DFT results

| crystal | symmetry | case | functional | remark | result | measured |
|---|---|---|---|---|---|---|
| Cu2GaAlS2Se2 | C2 | - | SCAN | - | electron effective mass m* 0.17 mₑ | - |
| Co4Fe5Ni | P2/m | - | EAM (force field) | doubtful; without LO-TO splitting | highest-frequency Γ mode without LO–TO splitting 317 1/cm | - |
| Ru4Al | I4/m | - | r2SCAN | - | volume per atom 13.7 Å³ per atom | - |
| rhombohedral graphite (C) | R-3m | -0.5% uniaxial strain along [11-20] | r2SCAN+rVV10 | - | cell parameter along the c axis 10.02 Å; ρ_calc 2.293 g/cm3; average distance from each atom to its closest neighbor 1.414 Å; shortest bond length from C to its first coordination sphere 1.414 Å; first-shell C bond distance (max.) 1.419 Å; average transverse strain 0.017 % | unstrained C (graphite, rhombohedral, R-3m): a = 2.46, c = 10.06 Å; unstrained C (hexagonal diamond (lonsdaleite, 2H), P63/mmc): density = 3.52 g/cm³ (theoretical density from lattice constants) |
| V3Se4 | P-1 | +1.5% uniaxial strain along [001], other dimensions held | r2SCAN | - | density of electronic states g(E) within roughly 0.4 eV on either side of the Fermi level 0.447 states/eV per atom; spin polarisation near the Fermi level 64.91 %; maximum atom-resolved spin moment 2.376 Bohr magnetons | - |
| Ba6ZrO8 | Fm-3m | - | r2SCAN | - | volume per atom 20.8 Å³ per atom | - |
| MgVO3 | Cmcm | -2% biaxial strain in the (010) plane | DSH | - | absorption edge at α = 10 μm⁻¹ 7.520 eV; R at 589 nm 5.625 %; refractive index at 589 nm 1.622; optical constant k at λ = 589 nm 0.000; refractive index at 193 nm 1.782; optical constant k at λ = 193 nm 0.000 | - |
| C3S8 | P-1 | - | r2SCAN+D3(BJ) | - | a-axis lattice constant 4.332 Å; b-axis lattice constant 9.095 Å; cell parameter along the c axis 11.71 Å; ρ_calc 2.168 g/cm3; average distance from each atom to its closest neighbor 1.741 Å | a = 4.42, b = 9.136, c = 11.762 Å (X-ray diffraction, on the paper's own axes) |